Q: What does HSE06+D3 give for BiAs5Sb2Se4Te8 (Pm, monoclinic)?
A: The mean atomic volume is 28.5 Å^3/atom.

Q: What does DFT (r2SCAN) give for IrCo5 (P-62m, hexagonal)?
A: The unit cell dimension a is 4.400 Å and the unit-cell parameter c is 4.086 Å.

Task: estimate the DFT (PBEsol) result for the (100) surface of Cd4SnSe5 (I4/mmm, tetragonal) (8.0 Å thick layer).
Answer: surface energy 0.36 J m-2

Q: What does r2SCAN+D3(BJ) give for a 2D sheet of InSbSe3 (Cmc21, orthorhombic) (2-layer-thick film)?
A: The ionisation energy is 5.32 eV.

Q: What does vdW-DF-C09 give for a neutral cadmium vacancy in Rb2MgCdF6 (P4/mmm, tetragonal) (40-atom supercell, elemental reference states) (remark: doubtful: it includes the strain energy of another functional's geometry)?
A: The defect formation energy is 7.70 eV.

Task: estimate the HISS result for the (001) surface of SrPtIn (P213, cubic) (7.0 Å thick layer).
Answer: E_vac − EF 3.80 eV

Q: What does r2SCAN+SOC give for the (101) surface of YAu4Sn (P4/mmm, tetragonal) (13.5 Å thick layer)?
A: The E_vac − EF is 4.60 eV.

Q: What does WC give for an antimony atom occupying a magnesium lattice site in wurtzite-derived Mg2PN3 (12.5% Sb doping)?
A: The calculated E_LUMO − E_HOMO is 0.329 eV.

Q: What does r2SCAN+D4 give for Zn2GaNO2 (Cmc21, orthorhombic)?
A: The formation energy is -1.34 eV/atom.

Q: What does r2SCAN+SOC give for a neutral copper-on-antimony antisite defect (site 1 of 2) in Pd12CuSb3 (P4/mmm, tetragonal) (32-atom supercell, elemental reference states) (remark: doubtful: it includes the strain energy of another functional's geometry)?
A: The defect formation energy is 1.47 eV.

Task: estimate the DFT (PBEsol) result for the (100) surface of Ta2Si (I4/mcm, tetragonal) (9.2 Å thick layer).
Answer: D(E) averaged from about 0.2 eV below to about 0.2 eV above EF 0.875 states/eV per atom

Q: What does SevenNet-0 (machine-learned potential) give for In2Al2SeS3 (Cm)?
A: The mean atomic volume is 28.5 Å^3/atom.

Task: estimate the DFT (PBEsol) result for MgSc2MoO6 (R3).
Answer: highest spin moment of any atom 1.113 μ_B

Task: estimate the LAK result for the (100) surface of BaMg2As2 (I4/mmm) (17.2 Å film) (remark: doubtful: it includes the strain energy of another functional's geometry).
Answer: surface energy 0.94 J m-2

Task: estimate the hybrid DFT (HSE06) result for neutral nitrogen in an interstitial position in VNi2Al3 (P4/mmm, tetragonal) (24-atom supercell).
Answer: D(E) averaged from about 0.4 eV below to about 0.4 eV above EF 0.259 states/eV per atom

Q: What does SevenNet-0+D3(BJ) (machine-learned potential) give for a calcium atom occupying a magnesium lattice site in geikielite (MgTiO3) (R-3, rhombohedral) (1/14 substitution)?
A: The substitution energy E_sub is -0.43 eV.

Task: estimate the DFT (r2SCAN) result for the (10-10) surface of V2WB6 (P6/mmm, hexagonal) (9.0 Å thick layer).
Answer: calculated band gap 0.00 eV

Task: estimate the DFT (r2SCAN) result for the (11-20) surface of NaCrSe2 (R3m, rhombohedral) (7.4 Å thick layer).
Answer: ionisation energy 4.63 eV

Task: estimate the DFT (r2SCAN) result for Ru5Ir (P-62m, hexagonal).
Answer: D(E) averaged from about 0.2 eV below to about 0.2 eV above EF 0.741 states/eV per atom

Task: estimate the SevenNet-0 (machine-learned potential) result for a neutral Ti vacancy (next to 3 C, 1 N and 2 O) in Ti8C4NO3 (R-3m) (32-atom cell, from the pure elements).
Answer: defect formation energy 3.54 eV

Q: What does DFT (r2SCAN) give for a neutral P interstitial in KNa2P (Pmmn) (32-atom cell, from the pure elements)?
A: The defect formation energy is 0.22 eV.

Q: What does DFT (PBEsol) give for CoIn4 (Pm-3m, cubic)?
A: The polycrystalline Poisson's ratio ν (Hill average) is 0.344.

Task: estimate the HISS result for CoTeMoO6 (P21212, orthorhombic) (remark: not the ground state).
Answer: harmonic average of the effective mass of holes over crystal directions 4.044 m₀ and highest spin moment of any atom 2.725 μ_B
When it is measured, the ordered moment is 3.13 μB (for Co, 10 K, powder neutron diffraction).

Q: What does DFT (r2SCAN) give for a tellurium atom occupying a bismuth lattice site in CuZnBi (F-43m, cubic) (25% Te doping)?
A: The unit cell dimension a is 6.215 Å, the mean dopant-site bond length (CN = 4) is 2.652 Å and the relative change in mean atomic volume is -0.497 %.